Computed values

Calculations on LiNbO3-type MnSnO3 with r2SCAN+U+rVV10 yield a shear modulus of 82 GPa and a modulus of elasticity of 214 GPa. Calculations on Bi3GeS6 in R-3 with r2SCAN+rVV10 yield a ΔH_f of -0.33 eV atom⁻¹. With r2SCAN meta-GGA, we obtain for the (001) surface of La2Mn3ZnGe4 in P42/mcm a vacuum work function of 2.50 eV. Calculations on a He interstitial defect in ordered Hf0.5Zr2.5N2 in C2/m with r2SCAN meta-GGA yield a binding energy for single-He insertion of -2.37 eV, a relaxation volume Ω_rel of an interstitial helium atom of 4.5 Å^3 and a change in total magnetic moment of the cell on adding one He atom of 0.00 μB. Calculations on a (110) slab of KFeF4 in Cmcm with r2SCAN+U yield a surface energy σ of 0.43 J/m^2. Calculations on In8As8OS31 in P1 with HSEsol yield a V/N of 25.3 Å³ per atom. Calculations on Zn3Se2S in Cc with HSE06 hybrid DFT yield a calculated minimum direct band gap of 2.74 eV. With r2SCAN meta-GGA, we obtain for Sc2CdN in Cmcm a ρ of 5.44 g/cm^3, an E_coh of 4.69 eV atom⁻¹ and an electronic density of states at the Fermi level N(E_F) of 0.50 per eV per atom. Calculations on ordered Na0.5Li0.5AuGe in Imm2 with r2SCAN meta-GGA yield a ΔH_f of -0.36 eV atom⁻¹. With G0W0 with spin-orbit coupling, we obtain for HgBeS2 in I-42d a calculated energy gap of 2.78 eV. Calculations on the (101) surface of Rb2AgIn7 in P4mm with r2SCAN meta-GGA yield a surface energy σ of 0.46 J/m^2. With r2SCAN meta-GGA, we obtain for Cu2ZnTiSe4 in Pmn21 a ρ of 5.24 g/cm^3, a formation energy with respect to competing phases of 73 meV atom⁻¹ and an E_coh of 3.72 eV atom⁻¹. With r2SCAN meta-GGA, we obtain for AgIr7N16 in P1 a ρ of 12.40 g/cm^3, a formation energy with respect to competing phases of 448 meV atom⁻¹, an E_coh of 4.95 eV atom⁻¹ and an electronic density of states at the Fermi level N(E_F) of 0.20 per eV per atom. Calculations on MnCd15Sn16As24P8 in P1 with r2SCAN+rVV10 yield a V/N of 27.1 Å³ per atom. Calculations on CsCdAuS2 in Cmme with HSE06 hybrid DFT yield a calculated energy gap of 3.14 eV. Experimentally, CsCdAuS2 (phase not stated) has a band gap of 3.0 eV. With r2SCAN meta-GGA, we obtain for Zr3SiC in Cmcm a shear modulus of 98 GPa and a modulus of elasticity of 243 GPa. Calculations on Ca2NF in R-3m with r2SCAN meta-GGA yield a ρ of 3.07 g/cm^3, a formation energy with respect to competing phases of -70 meV atom⁻¹ and an E_coh of 4.72 eV atom⁻¹. Calculations on ScVSi in Pmmn with r2SCAN+rVV10 yield a maximum local moment m_max of 0.55 μB, a saturation magnetisation μ_0M_s of 0.00 T, a magnitude of the spin polarisation P at the Fermi energy of 0.00 % and a ferromagnetic stabilization energy relative to the lowest competing magnetic order of -4 meV per magnetic atom. With r2SCAN meta-GGA, we obtain for Li3In2 in R-3m a ΔH_f of -0.38 eV atom⁻¹. Measurements on it find a formation enthalpy of -130.5 kJ/mol (298 K, solution calorimetry in liquid tin). With r2SCAN meta-GGA, we obtain for a (31-1) slab of SrGa4O7 in C2/c a surface energy σ of 1.10 J/m^2. Calculations on a (201) slab of Th2Cu2Sn in P4/mbm with r2SCAN meta-GGA yield a r2SCAN energy change on adsorption of CO2 without dissociation of -2.54 eV. Calculations on PbMg15Ta8N24 in P1 with r2SCANh yield a calculated energy gap of 2.74 eV. With DD-r2SCANH with spin-orbit coupling, we obtain for BaLaGaO4 in P212121 a difference between the lowest direct and fundamental band gaps (E_dir − E_g) in DD-r2SCANH of 0.01 eV. Calculations on the (100) surface of CaBi2O4 in C2/m with r2SCAN meta-GGA yield an E_vac − E_VBM of 4.76 eV.